First-principles data

- ZrRu [No. 63]: r2SCAN cell volume per atom 17.6 Å^3/atom [measured: ZrRu (Pm-3m): volume = 17.16 Å³/atom (diffraction)]
- HfTiMnRh [P4mm]: r2SCAN cell volume per atom 15.0 Å^3/atom
- Ag4TeSe2S3 [No. 12]: r2SCAN cell volume per atom 20.3 Å^3/atom
- Y4Ag4Se3STe4 [No. 6]: r2SCAN cell volume per atom 26.9 Å^3/atom